DFT results

| formula | space group | method | atomic volume [A^3/atom] | experiment |
|---|---|---|---|---|
| Bi3La | Pm-3m, cubic | DFT-r2SCAN | 31.4 | - |
| ZrO2 | Pca21 | DFT-PBE | 11.6 | volume = 11.28 Å³/atom (diffraction) |
| Ni2ZnO4 | Fd-3m, cubic | DFT (LDA) | 9.4 | - |
| Al3GaAs3Sb | Cm, monoclinic | PET-OMAD-S (machine-learned potential) | 24.2 | - |
| In5P2AsSb2 | R3m | DFT-PBEsol | 29.5 | - |
| SnCdS2 | P4/mmm, tetragonal | PET-OMat-S (machine-learned potential) | 22.9 | - |
| γ-TiAl | P4/mmm | EAM (force field) | 16.7 | - |
| WTe2MoO12 | P4/mmm, tetragonal | MACE-MPA-0 (machine-learned potential) | 14.1 | - |
| Mo3WO12 | Im-3m | CHGNet 0.3.0 (machine-learned potential) | 14.3 | - |
| Ti4CN3 | P4/mmm, tetragonal | PET-OMat-S (machine-learned potential) | 9.8 | - |
| TaP | I4_1md, tetragonal | PET-MAD-S 1.6+D3(BJ) (machine-learned potential) | 15.4 | - |
| SnZnMgO4 | Pmc2_1, orthorhombic | PBE+D3(BJ) | 11.6 | - |
| NbZrB4 | Pmmm, orthorhombic | DFT-PBE | 9.8 | - |
| Sn3GeO8 | P2, monoclinic | rigid-ion Morse (force field) | 11.2 | - |
| Ta2O5 | Cmmm | PET-MAD-S 1.6 (machine-learned potential) | 13.8 | Ta2O5 (Pmmm): volume = 12.73 Å³/atom (diffraction) |
| TiNiSi2 | Pmn21 | DFT-PBE | 13.1 | - |
| cubic ZrBaO3 | Pm-3m, cubic | DFT-PBEsol | 14.7 | volume = 14.73 Å³/atom (diffraction) |
| ZrGa2 | Cmmm | MACE-MPA-0 (machine-learned potential) | 18.0 | volume = 17.69 Å³/atom (diffraction) |
| Mo2WTa2 | Fmmm, orthorhombic | DFT-PBEsol | 16.2 | - |
| alpha-quartz SiO2 | - | MACE-MPA-0+D3(BJ) (machine-learned potential) | 12.7 | volume = 12.57 Å³/atom (diffraction) |
| B2 AlRh | - | DFT-PBE | 13.5 | - |
| ScGdO3 | Pnma, orthorhombic | DFT-PBEsol | 12.3 | volume = 12.47 Å³/atom (diffraction) |
| TiO2 | I4/mmm | DFT (LDA) | 11.5 | TiO2 (P42/mnm): volume = 10.39 Å³/atom (300 K, diffraction) |
| BaCa2NBi | P4/mmm | DFT-PBEsol | 26.8 | - |